First-principles data

| Crystal | Symmetry | Case | Method | Remark | Result | lab value |
|---|---|---|---|---|---|---|
| wolframite-type ScTaO₄ | - | Te_Sc defect, 1 in every 8 substituted | DD-r2SCANH | doubtful | calculated largest Eg near the Fermi energy 2.625 eV | - |
| NaHS | R3m, #160 | Te_S defect, 1 in every 12 substituted | HSE06 | - | calculated largest Eg near the Fermi energy 3.955 eV; calculated energy of the lowest unoccupied state relative to the highest occupied state 3.955 eV | - |
| CoPS | Pmn2₁, #31 | neutral V_P defect, 24-atom host supercell | HSE06 | - | calculated largest Eg near the Fermi energy 0.272 eV; calculated energy of the lowest unoccupied state relative to the highest occupied state 0.000 eV | undoped CoPS (pyrite-type derivative, tetragonal): band gap = 0.4 eV (298 K) |
| Ba₄OBr₆ | P6₃mc, #186 | Y_Ba defect (10-fold site), 1 in every 16 substituted | DD-r2SCANH | - | calculated largest Eg near the Fermi energy 4.871 eV; calculated energy of the lowest unoccupied state relative to the highest occupied state 1.864 eV; total spin magnetic moment of the cell 1 μB; maximum atom-resolved spin moment 0.145 μB | - |
| KTlO₂ | R3̄m, #166 | H_O defect, 1 in every 26 substituted | HSE06 | - | calculated largest Eg near the Fermi energy 2.209 eV; calculated energy of the lowest unoccupied state relative to the highest occupied state 0.000 eV | - |
| tetragonal PbTiO₃ | P4mm, #99 | - | HISS | - | calculated largest Eg near the Fermi energy 3.638 eV; calculated energy of the lowest unoccupied state relative to the highest occupied state 3.638 eV | - |
| Sc₃In₃Ga₂N₈ | Pm, #6 | Sn_In defect (site 3 of 3), 1 in every 6 substituted | HSE06 | - | calculated largest Eg near the Fermi energy 1.997 eV; calculated energy of the lowest unoccupied state relative to the highest occupied state 0.000 eV | - |
| In2Ga4BP7 | Cm | Si substituting for In (site 2 of 2), 1 in 4 | LDA | - | calculated largest Eg near the Fermi energy 0.789 eV; calculated energy of the lowest unoccupied state relative to the highest occupied state 0.000 eV | - |
| CsPbInCl6 | P312 | Sn substituting for In, 25% Sn | GW (G0W0 from r2SCAN) | doubtful | calculated largest Eg near the Fermi energy 2.326 eV | - |
| Nb₂Rh₂InSb | I4̄2d, #122 | neutral Rh_Sb defect, 24-atom host supercell | MN12-SX | - | calculated largest Eg near the Fermi energy 0.336 eV; calculated energy of the lowest unoccupied state relative to the highest occupied state 0.336 eV | - |
| zincblende CdTe | - | Si_Te defect, x_Si = 12.5% | HSE03 | doubtful: the moment doesn't fit the electron count, so bands are partly filled on this k-mesh | calculated largest Eg near the Fermi energy 0.786 eV; calculated energy of the lowest unoccupied state relative to the highest occupied state 0.000 eV; total spin magnetic moment of the cell 1.215 μB; maximum atom-resolved spin moment 0.247 μB | undoped CdTe (F-43m): band gap = 1.5 eV (bulk) |
| Sc₃InN₄ | Cmmm, #65 | Y_Sc defect (site 3 of 3), 1 in every 12 substituted | r2SCAN+D3(BJ)-ATM | - | calculated largest Eg near the Fermi energy 1.122 eV; calculated energy of the lowest unoccupied state relative to the highest occupied state 1.122 eV | - |
| Cs2InCl5 | I4mm | neutral Cl vacancy (1-fold site), 32-atom cell | HSE06 | - | calculated largest Eg near the Fermi energy 2.250 eV; calculated energy of the lowest unoccupied state relative to the highest occupied state 1.596 eV; total spin magnetic moment of the cell 1 μB; maximum atom-resolved spin moment 0.356 μB | - |
| MgPbSSe | P2/m, #10 | neutral Mg_Pb defect (next to 2 S and 4 Se), 32-atom host supercell | vdW-DF-C09 | - | calculated largest Eg near the Fermi energy 1.140 eV; calculated energy of the lowest unoccupied state relative to the highest occupied state 1.140 eV | - |
| MgHgSn2P4 | I-4 | Ge substituting for P, 1 in 16 | r2SCAN | - | calculated largest Eg near the Fermi energy 0.583 eV; calculated energy of the lowest unoccupied state relative to the highest occupied state 0.000 eV | - |
| Ac₂O₃ | P3̄m1, #164 | neutral Oᵢ defect, 30-atom host supercell | HSE06 | - | calculated largest Eg near the Fermi energy 4.938 eV; calculated energy of the lowest unoccupied state relative to the highest occupied state 4.938 eV | - |
| Sr2InSbO6 | P21/c | Cl substituting for O (site 3 of 3), 1 in 24 | r2SCAN+D3(BJ) | - | calculated largest Eg near the Fermi energy 2.252 eV; calculated energy of the lowest unoccupied state relative to the highest occupied state 0.000 eV | undoped Sr2InSbO6 (P21/c): band gap = 4.2 eV (powder, diffuse reflectance) |
| K₃NbSeTe₃ | R3m, #160 | neutral V_Te defect, 32-atom host supercell | HSE06 | - | calculated largest Eg near the Fermi energy 0.904 eV; total spin magnetic moment of the cell 2 μB; maximum atom-resolved spin moment 1.372 μB | - |
| CoC₄N₂H₄Cl₂ | - | neutral V_C defect in a sheet, 26-atom host supercell | HSEsol | doubtful | calculated largest Eg near the Fermi energy 2.078 eV; calculated energy of the lowest unoccupied state relative to the highest occupied state 2.078 eV | - |
| Zn₃S₂Te | R3m, #160 | - | r2SCAN | - | calculated largest Eg near the Fermi energy 0.830 eV; calculated energy of the lowest unoccupied state relative to the highest occupied state 0.830 eV | - |
| ZrGeO4 | C2/c | In substituting for Ge, 1 in 4 | HSE06 | - | calculated largest Eg near the Fermi energy 5.080 eV; calculated energy of the lowest unoccupied state relative to the highest occupied state 0.000 eV; total spin magnetic moment of the cell 1 μB; maximum atom-resolved spin moment 0.226 μB | - |
| Sn₇Ge₆Si₃ | Pm, #6 | Pb_Sn defect (site 1 of 7), 1 in every 14 substituted | PBE0-1/3 | doubtful: the cell isn't fully relaxed | calculated largest Eg near the Fermi energy 0.725 eV; calculated energy of the lowest unoccupied state relative to the highest occupied state 0.725 eV | - |
| Ba₂SnTe₃ | P3̄m1, #164 | neutral V_Te defect (next to 3 Ba and 3 Sn), 24-atom host supercell | HSE06 | - | calculated largest Eg near the Fermi energy 0.943 eV; calculated energy of the lowest unoccupied state relative to the highest occupied state 0.943 eV | - |
| InGa₃PAs₃ | R3m, #160 | neutral V_Ga defect (site 2 of 3), 32-atom host supercell | HSE06 | - | calculated largest Eg near the Fermi energy 0.930 eV; calculated energy of the lowest unoccupied state relative to the highest occupied state 0.000 eV | - |